SnZnAu2Sr [I-4m2, no. 119]
functional: vdW-DF2
remark: doubtful: it relaxed to a cell whose proportions differ from the given one's by over 8%
volume per atom: 26.8 A^3/atom

CuSiAsS [R3m]
functional: PET-OMAD-S (machine-learned potential)
volume per atom: 18.7 A^3/atom

Al2In2PSb3 [Pmm2, no. 25]
functional: TM
volume per atom: 29.1 A^3/atom

AuVNb2 [Ama2, no. 40]
functional: SevenNet-0 (machine-learned potential)
volume per atom: 17.2 A^3/atom

HfP2 [P6/mmm, no. 191]
functional: HISS
volume per atom: 15.8 A^3/atom

Cu2PdFe [P4mm, no. 99], -2% uniaxial strain along [100]
functional: DFT (r2SCAN)
volume per atom: 12.6 A^3/atom

InCsO2 [R-3m, no. 166]
functional: DFT (r2SCAN)
volume per atom: 17.1 A^3/atom

BaCaGe4O10 [P1]
functional: SevenNet-l3i5 (machine-learned potential)
volume per atom: 12.6 A^3/atom

B4PAsSb2 [I-42m, no. 121], +3% biaxial strain in the (001) plane
functional: TM
volume per atom: 15.5 A^3/atom

Cs4Cu3Ag [Pmm2]
functional: BEEF-vdW
volume per atom: 44.8 A^3/atom

Ba2NH [R3m, no. 160]
functional: hybrid DFT (HSE06)
volume per atom: 23.6 A^3/atom
measured: Ba2NH (R-3m): volume 23.97 Å³/atom (293 K, diffraction)

Pd3Pt2 [I4/mmm, no. 139]
functional: DFT (PBEsol)
volume per atom: 14.7 A^3/atom

Y2H2SeS3 [Pm, no. 6], +1.5% uniaxial strain along [010]
functional: vdW-DF3-opt1
volume per atom: 21.5 A^3/atom

SnSiGe2 [P-4m2], -1.5% biaxial strain in the (001) plane
functional: PET-OMat-S (machine-learned potential)
volume per atom: 25.3 A^3/atom

ZrTaNiSi3 [Amm2]
functional: r²SCAN-L
volume per atom: 15.6 A^3/atom

AlWTaTi [Imm2, no. 44]
functional: SevenNet-0 (machine-learned potential)
volume per atom: 16.5 A^3/atom